Simulation summary

indium(I) iodide [#63]; DFT (LDA); shear modulus (VRH average): 12.59 GPa; E$_{VRH}$: 32.30 GPa
TiTaGe$_2$ [#25], -1% isotropic strain within the (100) plane; DFT-PBEsol; mean density of states in a window of roughly ±0.2 eV centred on E$_F$: 0.461 states/eV per atom; avg. Fermi velocity v$_F$: 5.673 10⁵ m/s; average in-plane normal stress (+ tensile, − compressive): -1.941 GPa
MnCoGe [P63/mmc], +2% biaxial strain in the (0001) plane, other dimensions held; DFT (LDA); mean density of states in a window of roughly ±0.2 eV centred on E$_F$: 0.730 states/eV per atom; spin polarization near the Fermi level: -8.35 %; largest atomic spin magnetic moment: 2.981 μB; vs expt.: MnCoGe (hexagonal Ni2In-type, P63/mmc): ordered moment = 2.4 μB (for Mn, NMR)
1T-tin disulfide, -1.2% [1$\bar{1}$00] uniaxial strain; PBE+D3(BJ); cell volume per atom: 22.5 A^3/atom